DFT results

## In$_{2}$GaP$_{2}$As [Imm2]
DFT-LDA results
m$_{h}$* (harmonic average over directions): 0.100 m_0

## Ba$_{2}$ZrTiO$_{6}$ [Amm2]
GGA-PBE results
remark: doubtful
m$_{h}$* (harmonic average over directions): 1.337 m_0

## Cs$_{2}$SnI$_{6}$ double perovskite
PW91 results
average volume per atom: 48.1 Å^3/atom
observed: volume = 43.67 Å³/atom (293 K, diffraction)

## TaW [Cmmm]
PET-OMat-S (machine-learned potential) results
average volume per atom: 17.1 Å^3/atom

## CdMgPF [P$\bar{6}$m2]
DFT-LDA results
average volume per atom: 19.6 Å^3/atom

## Co$_{2}$Rh [I4/mcm]
GGA-PBE results
theoretical VBM–CBM gap: 0.00 eV

## CdHgS2 [P-4m2]
PET-OMat-S (machine-learned potential) results
lowest optical-branch frequency at the BZ center (negative for an imaginary mode): 36.60 cm⁻¹

## Tl$_{2}$SnSe$_{3}$ [P$\bar{1}$]
DFT-LDA results
theoretical VBM–CBM gap: 0.51 eV
observed: Tl2SnSe3 (Pnma): band gap = 1.3 eV

## Cd$_{3}$Mg$_{3}$S$_{5}$Se [Pmm2]
SevenNet-0 (machine-learned potential) results
remark: without LO-TO splitting
highest phonon wavenumber at q = 0 (without LO–TO splitting): 311 cm⁻¹

## MnCoPd$_{3}$Fe$_{3}$ [Pmm2]
SevenNet-l3i5 (machine-learned potential) results
lowest optical-branch frequency at the BZ center (negative for an imaginary mode): 56.26 cm⁻¹

## Au$_{2}$MnO$_{3}$ [Pmmn]
PBE+U results
theoretical E$_{g}$ sampled on the k-grid (possibly larger than the full-zone gap, set to 0 when less than 0.1 eV): 0.00 eV

## CdLiBi [P4/nmm]
PET-OMat-S (machine-learned potential) results
E$_{f}$: -0.21 eV per atom